Simulation summary

Q: What does Boltzmann equation in the hybrid HSE06 give for scheelite-type strontium molybdate(VI) (space group I41/a)?
A: The relative coherence contribution to the lattice thermal conductivity at 300 K (BTE, HSE06) is 9.40 %, the κ_L,max/κ_L,min at 300 K (HSE06, BTE) is 1.15, the min. principal κ_L (300 K, BTE, HSE06) is 2.76 W m-1 K-1, the average phonon linewidth as a percentage of frequency at 300 K from a BTE calculation at the HSE06 level is 2.26 % and the average lattice thermal conductivity at 300 K (HSE06) is 3.04 W m-1 K-1.
As measured, it has a thermal conductivity of 0.04 W/(cm K) (scheelite, single crystal, along a).

Q: What does r²SCAN+rVV10 give for Rb2Zn5Sb4 (space group Cmcm)?
A: The formation energy from the elements is -0.3 eV/atom.

Task: estimate the the Bethe-Salpeter equation for an X-ray absorption spectrum (on r²SCAN's bands) result for LiNbO3-type lithium metatantalate.
Answer: Bethe–Salpeter O 1s photoabsorption cross section at the lowest-energy peak 1.81 Mb

Q: What does r²SCAN+rVV10 give for ZrGeO4 (space group I41/a)?
A: The largest longitudinal-mode acousto-optic figure of merit is 1.26 10⁻¹⁵ s³/kg, the maximum Brillouin figure of merit n⁷p²/(ρv) is 56.9 10⁻⁹ m² s/kg, the pressure dependence of the mean index of refraction d⟨n⟩/dP is -1.15 10⁻³ per GPa and the highest photoelastic stress coefficient is 5.19 per TPa.

Task: estimate the DFT (r2SCAN) result for Mn3AlC (space group Pm-3m).
Answer: chroma in the L*a*b* color space 4, L* value 74.9, a* (redness/greenness) 1, b* (yellowness/blueness) 4, minimum ħω_p over polarizations 2.10 eV and plasma frequency anisotropy ω_p,mid/ω_p,max along the principal axes 0.81

Task: estimate the r²SCAN, at 300 K with vibrations result for L12 MnNi3 (space group Pm-3m).
Answer: r2SCAN volume at 300 K including vibrational effects 11.31 Å³/atom
When it is measured, the volume is 11.60 Å³/atom (diffraction).

Q: What does r²SCAN+rVV10 give for the Cu8Si(301) surface (space group I4/mmm)?
A: The electron work function is 5.0 eV.

Q: What does anisotropic Eliashberg theory in r²SCAN give for YZrN2 (space group R-3m)?
A: The T_c (anisotropic Eliashberg, r2SCAN, any SOC correction included) is 2.0 K.

Task: estimate the DFT (r2SCAN) result for the (21-32) surface of ThFe4Co (space group P-6m2).
Answer: surface formation energy 2.1 J/m²

Q: What does DFT (r2SCAN) give for MgHg2CdS4 (space group I-42m)?
A: The B_0 is 59 GPa.

Q: What does G₀W₀@r²SCAN, with spin-orbit coupling where it matters, at 300 K give for Mg2HgSe3 (space group Cc)?
A: The m*_DOS (holes, G0W0) is 1.39 m₀.

Task: estimate the DFT (r2SCAN) result for the Na2Sb4O11(01-12) surface (space group R-3c) (remark: may be polar).
Answer: surface formation energy 1.3 J/m²

Q: What does DFT (r2SCAN) give for Al2SnTe (space group I-42d) (carriers: holes, per-atom: 0.05)?
A: The r2SCAN-calculated critical temperature for superconductivity at a hole doping level of 0.05 per atom is 1.8 K, the superconducting critical temperature T_c at a hole doping of 0.05 per atom (anisotropic theory, r2SCAN) is 1.8 K, the electron-phonon coupling strength calculated with r2SCAN at a hole concentration of 0.05 per atom is 0.55 and the logarithmic average phonon frequency ω_log at 0.05 holes per atom in r2SCAN is 11.4 meV.

Task: estimate the hybrid DFT (HSE06) result for Cu2ZnSiSe2S2 (space group Pc) (temperature: 300).
Answer: κ_L along the highest-κ_L direction (BTE, HSE06, 300 K) 4.32 W m-1 K-1, directionally averaged lattice thermal conductivity κ_L of the isotopically pure crystal at 300 K from the HSE06 phonon BTE 4.21 W m-1 K-1, four-phonon scattering fraction for heat-carrying phonons at 300 K (BTE, HSE06) 12.0 %, phonon mean free path at 50% cumulative lattice thermal conductivity at 300 K (BTE, HSE06) 162.1 nm, a-axis lattice thermal conductivity at 300 K (BTE, HSE06) 4.06 W m-1 K-1 and HSE06 phonon thermal conductivity in the b direction at 300 K from Boltzmann transport theory 4.19 W m-1 K-1

Q: What does DFT (r2SCAN) give for the SrDy2O4(311) surface (space group Fd-3m)?
A: The surface formation energy is 1.2 J/m².

Task: estimate the DFT (r2SCAN) result for tetragonal double perovskite Sr2CaWO6.
Answer: theoretical density 5.94 g cm⁻³, energy relative to competing phases 17 meV/atom and atomisation energy per atom 6.11 eV/atom